Simulation summary

- AlBiFe2O6 [C2/m, No. 12], same cell size and shape as ScBiFe2O6: DFT (r2SCAN) total magnetic moment per atom 0.77 μ_B/atom
- Th2Au [I4/mcm]: MACE-MPA-0 (machine-learned potential) formation energy per atom -0.43 eV/atom
- MAX-phase Ti2CGa: PET-OMat-S (machine-learned potential) V/N 13.8 Å³/atom
- wurtzite AlP [P6_3mc, No. 186], under uniaxial strain of +3% in the [1-100] direction: DFT (PBE) calculated Eg (direct) 2.022 eV; vs measured: unstrained AlP (F-43m): smallest direct gap 3.6 eV (298 K, at zone centre)
- TiNbN2 [R-3m, No. 166]: MACE-MPA-0 (machine-learned potential) formation energy per atom -1.39 eV/atom
- Rh2CuAl5 [Pm]: rSCAN V/N 14.0 Å³/atom
- AgSbSe2 [P3m1]: DFT (PBEsol) calculated band gap 0.46 eV; vs measured: AgSbSe2 (Fm-3m): band gap 0.58 eV (298 K)
- HfSi5C3Ge3 [P3m1, No. 156]: DFT (PBEsol) (remark: doubtful) electronic density of states near the Fermi level (within about 0.4 eV) 0.320 states/eV per atom
- Nb3WO8 [P2/m, No. 10], (001) plane strained biaxially by +2%: DFT (r2SCAN) calculated band gap 0.00 eV
- WVS2Se2 [P3m1, No. 156], +2% (0001) biaxial strain, out-of-plane dimension fixed: PBE+D3(BJ) total magnetic moment per atom 0.14 μ_B/atom
- Sc2RuFeO6 [R3, No. 146]: DFT (PBE) (remark: doubtful: the cells may be in different spin or electronic states, so their differences needn't come from the stated change) total magnetic moment per atom 0.40 μ_B/atom
- PbC2SiO8 [P3m1, No. 156]: DFT (PBEsol) V/N 16.9 Å³/atom
- Pb2TiNbO6 [P4/mmm, No. 123]: DFT (PBEsol) electronic density of states near the Fermi level (within about 0.2 eV) 0.248 states/eV per atom, maximum local spin moment 0.005 Bohr magnetons
- Fe3Pt2Ni3 [P-4m2, No. 115]: DFT (LDA) electronic density of states near the Fermi level (within about 0.2 eV) 1.077 states/eV per atom, near-EF spin polarization -52.53 %, maximum local spin moment 2.777 Bohr magnetons
- MgZn2O3 [P3m1, No. 156]: MACE-MPA-0+D3(BJ) (machine-learned potential) V/N 12.0 Å³/atom
- α-TiBr3: rev-vdW-DF2 calculated band gap 0.00 eV
- Sc3AlO6 [Cm, No. 8], same cell size and shape as Ga3AlO6: DFT (PBE) (remark: doubtful) hole effective mass (harmonic mean over directions) 2.362 mₑ
- GaAl3As4 [P2/m], +1% biaxial strain in the (100) plane: GFN1-xTB (tight binding) (remark: doubtful: it relaxed to a cell whose proportions differ from the given one's by over 8%) V/N 17.7 Å³/atom
- LiAg2Sn [Fm-3m, No. 225], same cell size and shape as LiPd2Sn: DFT (PBEsol) electronic density of states near the Fermi level (within about 0.2 eV) 0.204 states/eV per atom, average Fermi velocity 13.09 10⁵ m/s, Hill shear modulus 30.33 GPa, isotropic Young's modulus in the Voigt–Reuss–Hill (VRH) scheme 85.18 GPa, elastic stiffness c11 158.8 GPa, elastic stiffness c12 143.3 GPa
- AsSbS3, 2D form: HSE03 (remark: doubtful) conduction band minimum below the vacuum level 4.71 eV
- W2MoSnS8 [P-6m2]: DFT (LDA) electronic density of states near the Fermi level (within about 0.4 eV) 0.101 states/eV per atom
- Si5C3 [Pm], -1% uniaxial strain along [100]: MEAM (force field) V/N 12.5 Å³/atom
- Sn2BiTaO6 [P4/mmm, No. 123]: DFT (PBEsol) minimum optical phonon frequency ω_min at the Γ point (imaginary modes negative) -223.6 cm-1
- NbRu3Al2 [P-3m1, No. 164]: DFT (PBE) a-axis lattice constant 4.343 Å, unit cell dimension c 5.281 Å, volumetric mass density 8.662 g/cm³, avg. NN distance rNN 2.621 Å
- rutile SnO2 [P42/mnm], +1.2% shear strain between [001] and [100]: GW (G0W0@PBE) calculated band gap 2.28 eV; vs measured: SnO2 (P42/mnm): band gap 3.7 eV (n-type)
- GaN: GFN1-xTB (tight binding) Hill shear modulus 52.91 GPa, isotropic Young's modulus in the Voigt–Reuss–Hill (VRH) scheme 134.4 GPa, elastic stiffness c11 175.4 GPa, elastic stiffness c12 64.32 GPa, elastic stiffness c13 49.33 GPa, elastic stiffness c33 201.1 GPa; vs measured: shear modulus 121 GPa (hexagonal, Voigt average of measured single-crystal stiffnesses), Young's modulus 294 GPa, C11 390 GPa (wurtzite, single crystal, bulk), C12 145 GPa (wurtzite), C13 106 GPa (single crystal, 300 K), C33 379 GPa (wurtzite)
- InGaAl2P4 [R3m, No. 160], (0001) plane strained biaxially by -2%: PET-OMAD-S (machine-learned potential) ΔE vs. the undeformed cell 8.943 meV/atom, ⟨σ∥⟩ (tension positive) -3.424 GPa
- MgCdZn2O4 [P1], P1 order with 47% unlike pairs: DFT (PBE) volumetric mass density 5.141 g/cm³, avg. NN distance rNN 2.017 Å, a-axis lattice constant 6.363 Å, lattice constant b 6.771 Å, unit cell dimension c 7.977 Å
- δ-AuSn: CHGNet 0.3.0 (machine-learned potential) V/N 24.0 Å³/atom; vs measured: volume 22.35 Å³/atom (diffraction)
- Pb2TiSnO6 [P4/mmm, No. 123]: DFT (LDA) V/N 12.6 Å³/atom
- CdCr2Te4 [Fd-3m, No. 227]: DFT (PBEsol) total magnetic moment per atom 0.85 μ_B/atom
- Ge3Sb4 [Fd-3m, No. 227]: DFT (PBE) (remark: without LO-TO splitting) highest-frequency Γ mode without LO–TO splitting 175 cm-1